First-principles data

## O7Pt3Zn in P2/m
r2SCAN+U results
mean atomic volume: 11.5 Å3/atom

## Al3B8Mg in P6/mmm, no spin
r²SCAN results
shear modulus of elasticity: 131 GPa
Young's modulus E: 320 GPa

## AgCuSiTe3 in Cc, temperature: 600, bands: hse06, carriers: holes, doping: 19
perturbation theory (r2SCAN) results
ε_inf specified in the AMSET settings: 12.9

## CsKPb2O3 in P213, temperature: 300
Boltzmann equation in PET-MAD, on a structure that the potential relaxed and DFT didn't results
average phonon linewidth as a percentage of frequency at 300 K from a BTE calculation with a machine learning potential (MLP): 20.52 %

## BaCd4Na2 in I4/mmm
r²SCAN results
mean atomic volume: 27.7 Å3/atom

## As2CuTe2 in R-3m
rev-vdW-DF2 results
formation enthalpy: 0.07 eV/atom

## 4H-AlN in P63mc
r²SCAN results
d_h: 0.3 pC/N
minimum principal strain per unit electric field along the polar axis: -1.2 pC/N
maximum shear-mode piezoelectric charge coefficient: 3.7 pC/N
maximum thickness-shear electromechanical coupling coefficient k²: 2.8 %

## P3PaSr2 in C2/c
r²SCAN results
electronic dielectric permittivity ε_el (r2SCAN meta-GGA): 10.50

## RbAg3Au2 in P6/mmm
r²SCAN results
crystal density: 9.91 g/cm^3
cohesive energy of the solid: 2.80 eV/atom
total density of states (TDOS) at E_F: 0.208 per eV per atom

## B2O3 in Ia-3
r²SCAN results
crystal density: 1.31 g/cm^3
energy relative to competing phases: 37 meV atom⁻¹
cohesive energy of the solid: 6.69 eV/atom
measured: B2O3 (amorphous, vitreous): density = 1.8766 g/cm³ (273 K); B2O3 (phase not stated): cohesive energy = 3145.7 kJ/mol (298 K, standard enthalpy of atomisation)

## rock-salt SnSe in Fm-3m
HSE06 with spin-orbit coupling results
computed E_gap: 0.20 eV
measured: SnSe (B29, Pnma): band gap = 0.88 eV

## BF7OS in P3m1
HSE06+D3 results
formation enthalpy: -2.12 eV/atom

## Ag2MnNiO4 in P2/m
r2SCAN+U results
compression modulus: 153 GPa

## LaO6SbSi in P-31c
r²SCAN results
fraction of the positive contribution to thermal expansion canceled by modes with negative Grüneisen parameters at 300 K (r2SCAN): 8 %
direction-averaged CLTE at 300 K (full QHA with r2SCAN): 3.8 10⁻⁶/K

## AuMg3RbTe4 in R-3m
HSEsol results
net magnetization: 0.00 μ_B/atom

## Hf2BN in Cmcm
r²SCAN results
rms Fermi velocity: 6.15 10⁵ m/s
intraband plasma frequency for a-axis polarisation: 4.23 eV
Drude plasma frequency for E ∥ b: 3.78 eV
unscreened plasma frequency along c: 4.79 eV

## HgBe4I10 in C2/m
r²SCAN results
compression modulus: 5 GPa

## DyMg7 in I4/mmm
r²SCAN results
shear modulus of elasticity: 21 GPa
Young's modulus E: 54 GPa

## AgAl4K2NaS8 in P2_1/c, (102) face
r2SCAN+rVV10 results
E_surf: 0.64 J m-2

## Al2MgTe4 in Pmm2, temperature: 300
Boltzmann equation in PET-MAD, on a structure that the potential relaxed and DFT didn't results
relative coherence contribution to the lattice thermal conductivity at 300 K (BTE, machine-learned potential): 1.00 %
fraction of the scattering of heat-carrying phonons arising from four-phonon (4ph) processes at 300 K in a Boltzmann transport calculation with a machine learning interatomic potential (MLIP): 11.0 %
MLIP-BTE mean free path Λ_50 at 50% thermal conductivity accumulation at 300 K: 48.6 nm
κ_lat (a axis, 300 K, MLIP-BTE): 10.54 W/(m K)
lattice thermal conductivity along the b axis at 300 K from the Boltzmann transport equation with a machine-learning potential: 7.44 W/(m K)
κ_ph ∥ c (300 K, BTE, ML potential): 3.35 W/(m K)

## GeHfO6Pb2 in R3m
r²SCAN results
crystal density: 10.02 g/cm^3
cohesive energy of the solid: 5.45 eV/atom

## Li2N2Zr in P-3m1
r2SCAN with the gap of HSE06, with independent particles results
thin-film extinction coefficient (k) at λ = 193 nm: 0.88
refractive index n of the film at 193 nm: 2.48

## FNTh in R-3m
r²SCAN results
compression modulus: 147 GPa

## HfO3Zr2 in P-62m, temperature: 300
HSE06 results
remark: k-mesh untested
HSE06 BTE lattice thermal conductivity κ_L in the best-conducting direction at 300 K: 24.86 W/(m K)
mean phonon thermal conductivity κ_ph at 300 K for isotopically pure material (Boltzmann transport, HSE06): 24.48 W/(m K)
κ_L along a at 300 K (HSE06, BTE): 24.86 W/(m K)
phononic thermal conductivity κ_ph parallel to the crystallographic b axis at 300 K from the BTE at the HSE06 level: 24.86 W/(m K)
c-axis lattice thermal conductivity at 300 K from the Boltzmann transport equation with HSE06: 18.94 W/(m K)

## MgHg3S4 in I-42m
HSE06 results
computed E_gap: 1.37 eV

## O12Sc6W in R-3
r²SCAN results
mean atomic volume: 11.4 Å3/atom
measured: volume = 11.66 Å³/atom (diffraction)

## SrPb4Te5 in Immm
r2SCAN+rVV10 results
net magnetization: 0.00 μ_B/atom

## Au3Rb3Zn4 in P-3m1, spin-orbit: if heavy
the Boltzmann equation for a metal (r2SCAN, scaled by Ziman's formula, with PBEsol's spin-orbit correction) results
ρ_ph(77 K) from Ziman's formula (r2SCAN, with any SOC correction): 5.28 uOhm cm

## Mg3O4Zn in Cm
r2SCAN+rVV10 results
mean atomic volume: 11.7 Å3/atom

## Co3GeMn3PSi in P-6, (21-31) face
r²SCAN results
E_surf: 1.82 J m-2

## BaMgO6Pt2 in C2/m
r²SCAN results
shear modulus of elasticity: 44 GPa
Young's modulus E: 113 GPa

## Bi2O3 in Cmce
HSE06 results
mean atomic volume: 18.2 Å3/atom
measured: Bi2O3 (P-421c): volume = 16.91 Å³/atom (diffraction)